DFT results

ZnCaSrP2 (space group Cmc21, No. 36), biaxially strained by -3% in the (001) plane
functional: PBEsol0
calculated band gap Eg: 2.20 eV

Co4Mn3Si (space group I4/mmm, No. 139)
functional: DFT (LDA)
formation enthalpy: -0.14 eV atom⁻¹

SrMnSb2 (space group P4/nmm)
functional: DFT (LDA)
highest spin moment of any atom: 3.306 Bohr magnetons
experiment: SrMnSb2 (orthorhombic Pnma): ordered moment 4 μB (single crystal, for Mn, 80 K, single-crystal neutron diffraction)

SrSi2-type BaSi2
functional: GW (G0W0 from r2SCAN)
remark: doubtful
calculated band gap Eg: 0.36 eV
experiment: BaSi2 (phase not stated): band gap 1.3 eV (indirect, approximate)

Fe3Ag2Ge (space group R-3m, No. 166)
functional: DFT-PBEsol
remark: not the ground state
mean density of states in a window of roughly ±0.2 eV centred on EF: 0.962 states/eV per atom
spin polarization near the Fermi level: -50.80 %
highest spin moment of any atom: 2.304 Bohr magnetons
E_MCA (positive: easy axis, negative: easy plane): -0.175 meV per atom
uniaxial magnetocrystalline anisotropy constant Ku (positive for easy axis): -2.056 MJ/m³
orbital part of the moment on the most strongly magnetic element: 0.044 Bohr magnetons

Zr6CAs (space group R-3, No. 148)
functional: DFT-PBEsol
bulk modulus K: 106 GPa

Sn2HgMgP4 (space group I-4, No. 82)
functional: HSEsol
calculated band gap Eg: 1.24 eV

HgSn4PbSe6 (space group P2/m, No. 10), biaxially strained by +1% in the (010) plane
functional: v2-sregTM
mean density of states in a window of roughly ±0.4 eV centred on EF: 0.220 states/eV per atom

VReSe4 (space group Cm)
functional: rVV10
mean density of states in a window of roughly ±0.2 eV centred on EF: 0.369 states/eV per atom

PtAg3 (space group P63/mmc), started as Cmcm
functional: DFT-PBEsol
polycrystalline shear wave velocity: 1.613 km/s
Debye temperature derived from elastic moduli: 208.1 K

AgK2AsSeS3 (space group Cm, No. 8)
functional: DFT-r2SCAN
effective mass of electrons: 0.74 m0

AsTe (space group Fm-3m, No. 225), under +3.6% shear between [001] and [110]
functional: SCAN
remark: doubtful: the k-mesh, or the interpolation on it, may be too coarse
ΔE vs. the undeformed cell: 0.666 meV per atom
shearing stress: 0.362 GPa

MnIr5Ti2 (space group Amm2, No. 38)
functional: PET-OMat-S (machine-learned potential)
Hill shear modulus: 111.9 GPa
VRH Young's modulus: 285.2 GPa
νH: 0.274
longitudinal sound speed in the polycrystalline material: 4.745 km/s
polycrystalline shear wave velocity: 2.648 km/s
Debye temperature derived from elastic moduli: 360.3 K

Fe7Ni (space group Pmmm)
functional: EAM (force field)
mean atomic volume: 11.7 Å^3/atom

Ba2Zn7Cd (space group P-4m2)
functional: vdW-DF3-opt2
remark: doubtful: it includes the strain energy of another functional's geometry
formation enthalpy: -0.22 eV atom⁻¹

Sn3S4Se2, sheet, biaxial in-plane strain ε = +3%
functional: GLLB-SC
hole effective mass (harmonic mean over directions): 0.491 m0